Simulation summary

r²SCAN run on amorphous 4:2:3 indium-gallium-zinc oxide, O atom (bonded to 2 In, 1 Ga and 1 Zn; 2.72 Å from the defect) at an O vacancy holding two H (charge 0; as two H on metals; the missing O was bonded to 3 In and 1 Zn; nearest metals Zn at 2.1 Å, In at 2.2 Å, In at 2.3 Å, In at 2.5 Å and Zn at 3.1 Å) (remark: such values missed their lab check; a learned potential made the glass) finished: ¹⁷O quadrupole coupling C_Q (eQV_zz/h) = -2.02 MHz, quadrupolar asymmetry = 0.62
r2SCAN on r2SCAN+rVV10 geometries run on fluorinated monoclinic HfO2(-111), with 18.3 F per nm², C atom (bonded to O and Mo; one of 6 alike) of intact adsorbed Mo(CO)6, coverage 0.76 per nm² (remark: the surface is metastable, as it has a lower form; a bond of the surface opens) finished: ground-state partial charge on C from Bader analysis = 0.94 e, Bader charge of C with the core hole (hole charge included) = 0.41 e, Bader electron gain ΔN of the adsorbate in response to core ionization (overestimates the transferred charge) = 0.05, peak-to-peak variation of the initial-state carbon 1s shift among like atoms = 0.61 eV
r2SCAN on r2SCAN+rVV10 geometries run on amorphous hydrogenated carbon (a-C:H) containing 36 at.% hydrogen (C96H54 model), reaction C=C + H2O → C(OH)-CH of one molecule with one C=C bond, min. found across such bonds (remark: barely checked against measurements; the glass is a bond-switching model; probably about 0.2 eV too low, to judge by coupled cluster on molecules) finished: transition-state energy relative to the gas-phase molecule and pristine glass = 1.65 eV
HSE06 run on cubic GaAs, As on the Ga site, energetically preferred configuration in each charge state finished: principal value of the isotropic elastic dipole tensor, P, for q = +2 and E_F = E_VBM (positive = expansive) = 3.0 eV
r2SCAN+rVV10 run on a-SiCN:H with 21 at.% H (modeled as Si46N32C26H28), one CH4 molecule, at rest in the lowest-energy site of one cell, centered 2.46 Å from the nearest atom of the pristine glass, shortest H–H contact 2.21 Å (remark: the glass is a bond-switching model; for the intact gas, which may also react with the glass) finished: overall charge on the molecule by Bader partitioning = -0.01 e, internuclear distance of the longest bond in the molecule = 1.095 angstrom, maximum host-atom displacement = 0.05 angstrom, glass strain energy = 0.01 eV
transition-state theory on rev-vdW-DF2//r2SCAN+rVV10 run on Ru (0001), bare, reaction HfCl4 → HfCl3* + Cl* at a full inhibitor layer of butanethiol (bound by BuSH → C4H9S* + ½ H2; 5.7 per nm²), less one molecule per cell,, in-plane cell area 1.57 nm², pressure of the gas 10 Pa (remark: not checked against measurements; from a constrained structure, not a true saddle; the top may be a constrained point on the way into the layer; with estimated vibrations) finished: k_B T² d ln k/dT for the reaction from the adsorbed state at 250 °C = 0.77 eV, decadic logarithm of the rate coefficient in s⁻¹ for reaction out of the adsorbed state at 250 °C = 4.7, log10(k_−1/s⁻¹) for the reverse step at 250 °C = 1.3, log10 of the forward rate per site in s⁻¹ at 250 °C, ignoring the reverse reaction = -5.2
rev-vdW-DF2 run on the reaction Co(CH3N(CH2)CH2CH2N(CH3)CH3)Cl2* → CoCl2* + CH3N(CH2)CH2CH2N(CH3)CH3* on Co/Si-terminated CoSi(100) (remark: this method puts whole depositions too far uphill) finished: reaction energy with each species adsorbed separately = -0.36 eV
HSE06 run on Sc-doped m-HfO2 (P21/c), 18.8 cat% Sc, with 4.69% compensating O vacancies, fully relaxed Hf26Sc6O61 supercell, one special quasi-random structure (remark: not checked against measurements) finished: mean optical dielectric constant = 4.14
LAK + Boltzmann transport with a constant relaxation time run on pyrite-type AuSb2, geometry optimized at the r²SCAN level (remark: the same calculation in r2SCAN missed its lab check on Hall coefficients for a constant mean free path) finished: ordinary R_H (295 K, B → 0) = -2.73 ×10⁻¹⁰ m³/C
a collision-limit estimate on ωB97M(2)//PBE0-D3(BJ) with Lindemann falloff run on gas-phase reaction CH3NHCCH → CH3NCCH + H (remark: not checked against measurements) finished: upper-limit log10 k (k in s⁻¹) at 300 °C with 100 Pa of N2 as bath gas = -15.6
ωB97X-D3(BJ) run on gas-phase addition of SiH4 to WO2Cl2 to form WO(SiH3)(OH)Cl2 finished: ΔS_r(T = 298 K, P = 1 bar) = -131.2 J/(mol K), change in zero-point energy on reaction = 11.0 kJ mol⁻¹
a collision-limit estimate on ωB97M(2)//PBE0-D3(BJ) run on gas-phase reaction GeH3(OSiMe3) → GeH3 + OSiMe3 (remark: not checked against measurements) finished: maximum possible log10 k∞ at 200 °C, k∞ in s⁻¹ = -30.2, maximum possible log10 k∞ at 300 °C, k∞ in s⁻¹ = -21.8, maximum possible log10 k∞ at 400 °C, k∞ in s⁻¹ = -15.8
PBEsol on HSE06 geometries run on diamond cubic Si, Pd at a substitutional site, charge +1, spin 1/2, about C3v symmetry, nucleus: Si with 4 Si at 2.35 to 2.36 Å, 3.76 Å from the atom with the most spin, mean of 3 alike (remark: the isotropic part lacks core polarization) finished: isotropic hyperfine interaction with the ²⁹Si nucleus = -19.3 MHz, axial component b of the ²⁹Si hyperfine tensor (A∥ = a + 2b) = -4.08 MHz
ωB97M-V//ωB97X-D3(BJ) run on gaseous AlMe2(OH2), name: aquadimethylaluminium finished: ΔE_relax (cation, neutral geometry → cation geometry) = -1.16 eV, anion total energy change from the neutral's equilibrium geometry to its own (a weakly bound complex of fragments) = -0.47 eV
r2SCAN+rVV10 run on Mg-doped rocksalt ZnO with 50% of the cation sites substituted, fully relaxed Zn24Mg24O48 supercell, one special quasi-random structure (remark: this method missed its lab check) finished: ΔE relative to wurtzite = -54.2 meV per formula unit
r²SCAN run on low-density a-InGaZnO4 (ρ = 5.53 g/cm³), O atom (bonded to 1 In, 1 Ga and 2 Zn; 2.87 Å from the defect) at interstitial H (charge +1; as a hydroxyl; nearest metals In at 2.5 Å, Zn at 2.6 Å, Zn at 2.8 Å, Ga at 2.9 Å and Zn at 3.2 Å) (remark: not checked against measurements; a learned potential made the glass; without the cell's charged background, about 0.2 eV higher per unit of positive charge; with the core hole its sign may differ) finished: initial-state O 1s core-level binding energy shift relative to the O average in the defect-free film = -0.09 eV, initial-state oxygen 1s core-electron binding energy minus that of the same atom without the defect = -0.10 eV
r2SCAN+rVV10//rev-vdW-DF2 run on the reaction N2* → 2 N* on N-terminated ε-TaN(10-11) (remark: not checked against measurements) finished: reaction energy with each species adsorbed separately = -1.34 eV
r2SCAN+rVV10 run on 10-cation-layer rutile (P42/mnm) TiO2(001) slab in vacuum, 2×2 surface unit cell, area 84 Å², NH3 adsorbed on both sides, 4 on each (remark: not checked against measurements; sensitive to the arrangement of H; the k-mesh can miss a band edge) finished: ionisation energy I (mean of top and bottom faces) = 4.21 eV, mean of the top- and bottom-surface EAs = 1.60 eV, calculated band gap (counting any surface states) = 2.61 eV
PBEsol run on wurtzite AlN with Si on 6.25% of the cation sites and compensating vacancies on 2.08% of the cation sites, (0001) film at 0% biaxial strain, one quasi-random Al44Si3N48 cell, single domain (remark: the same calculation in r2SCAN+rVV10 missed its lab check) finished: d33,eff of a clamped film along the film normal = 4.66 pm/V
r²SCAN run on Al3Ir (P63/mmc), Al on Ir's site (remark: the crystal distorts easily, so it may depend on the cell; may depend on the cell's size) finished: relaxation volume in a 144-site supercell = 3.6 Å^3
HSE06//r2SCAN+rVV10 run on Si0.5Ge0.5(100) with 13.1 O atoms per nm² adsorbed onto its 2×1 phase of doubly Cl-occupied dimers (one Cl on each atom), removal of one surface atom as GeO(g), periodic surface cell, 1.23 nm² in area (remark: not checked against measurements; a rebuilt layer, which a real surface needn't reach; an upper bound; one random arrangement of the alloy) finished: removal energy at the easiest site found, with any ligands taken from the surface = 4.21 eV
r²SCAN run on NaCl-type SnAs (remark: not checked against measurements; the phonons aren't converged) finished: EPC constant λ = 0.555, λ_tr = 0.644, logarithmically averaged phonon energy ħω_log = 13.5 meV [experiment: electron–phonon coupling constant = 0.7 (NaCl-type (rock salt), by McMillan's formula, heat capacity with McMillan formula)]
r²SCAN run on Al substituting for Sc at the Al3Sc(111)/N-terminated TiN(111) coincidence interface, 1:4 surface-cell coincidence at 0° rotation, TiN strained by -3.4% and -3.4%, one antisite atom per 0.87 nm² (remark: this method missed its lab check; an idealized interface, with no sites tried inside the TiN; may not be fully relaxed; the conductor would break within itself first) finished: Rice–Wang ΔW per antisite atom segregated to the TiN fracture surface (negative if embrittling) = -1.38 eV, change in the ideal work of separation per unit area, antisite on the TiN fracture surface = -0.25 J m-2
PBE0-D3(BJ)//ωB97X-D3(BJ) run on gaseous GeBrI, name: bromoiodogermylene finished: vertical ionization energy = 9.25 eV